DFT results

r2SCAN run on hexagonal AcSeF [P6₃/mmc, hexagonal] finished: bulk modulus K = 78 GPa
r²SCAN+U run on rhombohedral CuFeO₃ [R3̄, rhombohedral] finished: bulk modulus K = 209 GPa
r2SCAN run on tetragonal MnPt₉Al₂ [P4/mmm, tetragonal] finished: bulk modulus K = 240 GPa
r2SCAN run on monoclinic Rh₄SnAs₃ [Pm, monoclinic] finished: bulk modulus K = 163 GPa
r2SCAN run on YbHCl [P4/nmm] finished: bulk modulus K = 49 GPa
r2SCAN run on monoclinic AgVTeO₅ [P2₁/c, monoclinic] finished: bulk modulus K = 46 GPa
r2SCAN run on orthorhombic Mn₂Co₂GeSi [Pmc2₁, orthorhombic] finished: bulk modulus K = 164 GPa
r2SCAN run on orthorhombic ErNiAl₄ [Cmcm, orthorhombic] finished: bulk modulus K = 103 GPa
r²SCAN+rVV10 run on monoclinic C₅H₉N₃ [P2₁/c, monoclinic] finished: bulk modulus K = 16 GPa
r²SCAN+U+rVV10 run on monoclinic InCrCl₆ [C2, monoclinic] finished: bulk modulus K = 20 GPa
r²SCAN+U run on orthorhombic VO₂ [Pbca, orthorhombic] finished: bulk modulus K = 215 GPa [measured: VO2 (monoclinic M1, P21/c): bulk modulus = 194 GPa (single crystal, 300 K, single-crystal XRD equation of state)]
r²SCAN+rVV10 run on BiSc3Te2 [I4/mmm] finished: bulk modulus K = 68 GPa
r2SCAN run on Mg8AgZn2 [Immm] finished: bulk modulus K = 49 GPa
r2SCAN run on V2MoPt [P4/mmm] finished: bulk modulus K = 214 GPa
r2SCAN run on orthorhombic Ta₂O₅ [Pbam, orthorhombic] finished: bulk modulus K = 23 GPa
r2SCAN run on orthorhombic NiMnVS₄ [Imma, orthorhombic] finished: bulk modulus K = 81 GPa
r2SCAN run on tetragonal Pd₇ZnAs₂ [I4/mmm, tetragonal] finished: bulk modulus K = 158 GPa
r²SCAN+rVV10 run on Ba5As2OS [Cmc21] finished: bulk modulus K = 34 GPa
r2SCAN run on Zr2Ni4InGa [P-3m1] finished: bulk modulus K = 156 GPa
r2SCAN run on TiMnNiAl [F-43m] finished: bulk modulus K = 188 GPa
r²SCAN+U run on rhombohedral CaCoF₆ [R3̄, rhombohedral] finished: bulk modulus K = 23 GPa
r2SCAN run on VAlGe [Fdd2] finished: bulk modulus K = 119 GPa
r2SCAN run on rhombohedral YNi₄Ga₂Al [R3̄m, rhombohedral] finished: bulk modulus K = 129 GPa
r2SCAN run on Cu2Ge(PO4)2(OH)2·4H2O [P21/c] finished: bulk modulus K = 37 GPa